Calculated properties

formula  symmetry  theory  atomic volume [Å³/atom]  experiment
CuGaO2  Pna21  MACE-MPA-0 (machine-learned potential)  12.4  volume = 11.90 Å³/atom (293 K, diffraction)